Simulation summary

With HSE06@PBE, we obtain for the (100) surface of θ-Al2O3 in C2/m (5.8 Å film) a calculated smallest direct gap of 6.020 eV. In experiments on bulk Al2O3 (R-3c), the band gap is 8.8 eV. Calculations on the NaCl-type BaO (001) surface (11.0 Å thick film) with WC (remark: doubtful: the pseudopotential, basis or grid may have caused an error) yield a calculated smallest direct gap of 2.397 eV. In the lab, bulk BaO (NaCl type, Fm-3m) shows a smallest direct gap of 3.98 eV (single crystal, 2 K, direct gap at X point). Calculations on the SnSi5 (11-20) surface in P3m1 (d_slab = 7.9 Å, hydrogen termination) with HSE06 yield a calculated smallest direct gap of 1.816 eV. With HSE06@PBE, we obtain for the (100) surface of BaSrF4 in P4/nmm (8.4 Å film) a calculated smallest direct gap of 7.432 eV. With r2SCAN, we obtain for anatase TiO2 a calculated smallest direct gap of 2.829 eV. In experiments on it, the smallest direct gap is 3.98 eV (anatase, experiment quoted from earlier work). Calculations on the (11-20) surface of Li2TaNbO6 in R-3 (5.2 Å film) with HSE06@PBE yield a calculated smallest direct gap of 5.345 eV. With r2SCAN, we obtain for ScRbO2 in P6_3/mmc a calculated smallest direct gap of 4.405 eV. With PBE+SOC, we obtain for GaBP2 in R3m a calculated smallest direct gap of 1.290 eV. With PBE, we obtain for the In3PAs2 (11-20) surface in P3m1 (6.5 Å thick film) a calculated smallest direct gap of 0.899 eV. In experiments on bulk In3PAs2 (alloy, F-43m), the band gap is 0.7 eV (0 K, transmission edge and photoluminescence). Calculations on GeSi2 in Imm2 with LDA yield a calculated smallest direct gap of 0.941 eV. Calculations on a (100) film of HfO2 (about 10 Å thick) with HSE06@PBE yield a calculated smallest direct gap of 5.925 eV. Calculations on the AlIn2As3 (010) surface in Imm2 (18.9 Å thick film) with LDA yield a calculated smallest direct gap of 0.656 eV.